Computed values

Within r²SCAN, TaN [P6_3mc] is found to have a V/N of 12.9 Å³/atom. Experiment gives TaN (P6/mmm) a volume of 11.28 Å³/atom (diffraction).
Within PBE+D3(BJ), 2H-PbI2 [P-3m1] (-1.5% biaxial strain in the (0001) plane) is found to have an energy relative to the unstrained structure of 1.590 meV/atom and an average of the two in-plane principal stresses (tension taken as positive) of -0.414 GPa.
Within r²SCAN, LiInOTe [Pmm2] (-1.5% (001) biaxial strain) (remark: doubtful: it relaxed to a cell whose proportions differ from the given one's by over 8%) is found to have an average DOS within approximately ±0.2 eV of the Fermi level of 0.199 states/eV per atom, a mean carrier speed at the Fermi energy of 4.314 10⁵ m/s, an energy relative to the unstrained structure of 1.101 meV/atom and an average of the two in-plane principal stresses (tension taken as positive) of -0.567 GPa.
B3V3N8 [P-6] (-4.5% strain applied along the [1-100] axis) was studied in r²SCAN, where its cell length c equals 2.888 Å, its density equals 3.695 g/cm^3, its mean nearest-neighbour (NN) spacing equals 1.621 Å, its shortest V–neighbor distance in the first coordination shell equals 1.736 Å, its longest V bond length in the first coordination shell equals 1.852 Å and its mean ε_trans equals 1.587 %.